Simulation summary

orthorhombic ClF3 (chlorine trifluoride) (Cmc21, No. 36) by rev-vdW-DF2 -> hole mass (harmonic mean over directions) 3.897 m_e
rhombohedral AlGaNSb (R3m, No. 160), under 4 GPa by LAK (remark: doubtful) -> mean Fermi velocity 9.871 10⁵ m/s
wurtzite magnesium telluride, (0001) biaxial strain, ε = -1% by PET-OMat-S (machine-learned potential) -> volume 34 Å³ per atom; vs measured: unstrained MgTe (P63mc): volume = 33.00 Å³/atom (diffraction)
hcp nickel, (0001) biaxial strain, ε = -1.5% by revPBE -> density of states within about 0.2 eV of the Fermi level 1.962 states/eV per atom, spin polarisation near the Fermi level -83.17 %, largest spin moment on one atom 0.663 μB, energy relative to the unstrained cell 8.617 meV/atom, mean in-plane stress, positive in tension -8.172 GPa; vs measured: unstrained Ni (fcc, Fm-3m): ordered moment = 0.6 μB (for Ni, 0 K, neutron diffraction)
rhombohedral Sn2Au3Co3 (R3m, No. 160) by GGA-PBEsol -> magnetic moment 0.5 μB per atom
triclinic SnGe2Te3 (P1, No. 1), P1 chemical order, 56% hetero-pairs by GGA-PBE -> volume 30 Å³ per atom
InB3P4 (P-43m) by DFT-LDA -> lowest optical phonon at the zone centre (negative if imaginary) 132.1 cm⁻¹
L12 Ag3Au by GGA-PBEsol -> lattice constant a 4.054 Å, density 12.98 g/cm³, mean distance to the nearest neighbour 2.866 Å
orthorhombic Ti2LaKO6 (Amm2, No. 38) by GGA-PBEsol -> lattice constant a 7.803 Å, lattice constant b 5.497 Å, lattice constant c 5.498 Å, density 5.206 g/cm³, mean distance to the nearest neighbour 2.081 Å
trigonal GaIn2AsSb2 (P3m1, No. 156) by GGA-PBEsol -> volume 30 Å³ per atom
cubic caesium tin bromide (Pm-3m, No. 221), +2% [110] uniaxial strain, lateral dimensions fixed by GLLB-SC -> hole mass (harmonic mean over directions) 0.118 m_e
trigonal AgCuB2C2 (P-3m1, No. 164) by GGA-PBEsol -> density of states within about 0.2 eV of the Fermi level 0.181 states/eV per atom